Calculated properties

[HSEsol] Al2RhTi (space group P4mm): density of states within about 0.2 eV of the Fermi level = 0.520 states/eV per atom, mean Fermi velocity = 3.784 10⁵ m/s
[revPBE0] CuAg2AsS4 (space group I-4): calculated smallest direct gap = 2.343 eV
[HSE06] HgMg3S4 (space group P-43m), +1% isotropic strain within the (110) plane: calculated smallest direct gap = 2.894 eV
[r2SCAN] Y2PdAg (space group P4/mmm), +1% biaxial strain in the (110) plane: lowest optical phonon at the zone centre (negative if imaginary) = 75.90 cm⁻¹
[EAM (force field)] Cu3Ta4 (space group P6/mmm): bulk modulus = 123 GPa
[PET-OMAD-S (machine-learned potential)] diyttrium carbide electride, -1.6% isotropic strain within the (0001) plane (remark: without LO-TO splitting): top optical phonon = 424 cm-1
[SevenNet-0 (machine-learned potential)] bismuth(III) sulfide (Bi2S3) (space group R-3c), -0.8% [0001] uniaxial strain: volume = 28.1 Å³/atom; vs measured: unstrained Bi2S3 (Pnma): volume = 25.11 Å³/atom (diffraction)
[PBEsol] Ag2AuSc (space group I4/mmm): density of states within about 0.2 eV of the Fermi level = 0.394 states/eV per atom, mean Fermi velocity = 5.422 10⁵ m/s, shear modulus (Hill average) = 45.47 GPa, Young's modulus (Hill average) = 121.4 GPa, elastic constant C11 = 161.8 GPa, elastic constant C12 = 109.4 GPa
[r2SCAN] Ge3Si (space group P3m1), +2% isotropic strain within the (0001) plane: lattice constant a = 4.027 Å, lattice constant c = 6.492 Å, density = 4.479 g/cm³, mean distance to the nearest neighbour = 2.439 Å, shortest distance from Ge to its first shell of neighbours = 2.419 Å, longest distance from Ge to its first shell of neighbours = 2.476 Å
[r2SCAN] AlZn2 (space group C2/m): mean distance from the Zn site to its 12 nearest neighbours = 2.764 Å
[PBEsol] Ca2RuGaN (space group P4/mmm): volume = 18.1 Å³/atom
[HSE06+D3] Bi2SSe2 (space group R-3m): volume = 28.0 Å³/atom
[PBEsol] chalcopyrite AgAlS2 (space group I-42d), -1% uniaxial strain along [001]: volume = 20.6 Å³/atom; vs measured: unstrained AgAlS2 (I-42d): volume = 20.80 Å³/atom (diffraction)
[PET-OMat-S (machine-learned potential)] indium(I) bromide (InBr) (space group Cmcm): volume = 34.1 Å³/atom; vs measured: volume = 32.67 Å³/atom (diffraction)
[r2SCAN] Al4Ga2Sr (space group Cmmm) (remark: doubtful: the k-mesh, or the interpolation on it, may be too coarse): lattice constant a = 4.358 Å, lattice constant c = 4.176 Å
[PBEsol] Sr4As2BrI (space group R-3m): bulk modulus = 30 GPa
[LDA] B1 zirconium monocarbide, +1% [111] uniaxial strain: density of states within about 0.2 eV of the Fermi level = 0.156 states/eV per atom, mean Fermi velocity = 5.387 10⁵ m/s
[HSE06] In4La4SeS (space group C2/m): calculated band gap = 0.00 eV
[LDA] 1T-vanadium disulfide, +2.4% [11-20] uniaxial strain (remark: doubtful): energy relative to the unstrained cell = 5.367 meV/atom, uniaxial stress, positive in tension = 4.482 GPa
[r2SCAN] SnHgK2Se4 (space group I-42m), under 4 GPa: static permittivity = 10.3
[PET-OMat-S (machine-learned potential)] Cd5S2Se3 (space group R3m), +1% isotropic strain within the (0001) plane: energy relative to the unstrained cell = 1.527 meV/atom, mean in-plane stress, positive in tension = 0.839 GPa
[LDA] Sc2YGaN4 (space group R3m): mean electron mass = 0.31 m_e
[r2SCAN+D3(BJ)] GaSeF (space group R3m), at 6 GPa (remark: without LO-TO splitting): top optical phonon = 636 cm-1
[SG4] RhIr2Ta3Zr6 (space group Cmmm), +1.5% isotropic strain within the (100) plane: density of states within about 0.4 eV of the Fermi level = 0.894 states/eV per atom, energy relative to the unstrained cell = 5.964 meV/atom, mean in-plane stress, positive in tension = 3.414 GPa